Computed values

crystal & symmetry & system & method & result & measured \\
\hline
palladium boride (Pd4B) & Pm-3m, cubic & - & DFT-r2SCAN & density 10.32 g/cm³; cohesive energy 4.55 eV/atom; states at Fermi level 0.808 per eV per atom & - \\
sodium niobium molybdenum oxide (NaNb3Mo2O14) & R32, rhombohedral & (0001) face & DFT-r2SCAN & surface energy 0.14 J/m2 & - \\
SrY4Si3O13 & P1, triclinic & - & DFT-r2SCAN & volume 12.6 Å³/atom & - \\
GdFe15InSi15O48 & P1, triclinic & - & r²SCAN+U & volume 11.2 Å³/atom & - \\
Zr15GeO32(01-1) surface & P1, triclinic & - & DFT-r2SCAN & surface energy 1.17 J/m2 & - \\
AlSeI & Pnma, orthorhombic & Be dopant on an Al site & the study of a defect (r²SCAN+rVV10, along one configuration coordinate) & defect's Huang-Rhys factor 14.8 & - \\
Sr3P2H4 & Pna21, orthorhombic & - & r²SCAN+rVV10 & density 3.13 g/cm³; energy above competing phases 40 meV/atom; cohesive energy 3.27 eV/atom & - \\
BeGa2Si2O8 & I41/acd & - & DFT-r2SCAN & volume 9.2 Å³/atom & - \\
Nb2AuN & Cmcm & (130) surface & DFT-r2SCAN & surface energy 1.89 J/m2 & - \\
silicon(IV) oxide & P-1, triclinic & - & r²SCAN+rVV10 & bulk modulus 18 GPa & SiO2 (P42/mnm): bulk modulus = 316.1 GPa (single crystal, Hill average of measured single-crystal constants) \\
actinium copper silicide (Ac3Cu4Si4) & Immm, orthorhombic & - & DFT-r2SCAN & density 7.56 g/cm³; energy above competing phases 34 meV/atom; cohesive energy 4.60 eV/atom; states at Fermi level 0.39 per eV per atom & - \\
bismuth orthovanadate & I41/acd, tetragonal & - & DFT-r2SCAN & shear modulus 30 GPa; Young's modulus 79 GPa & - \\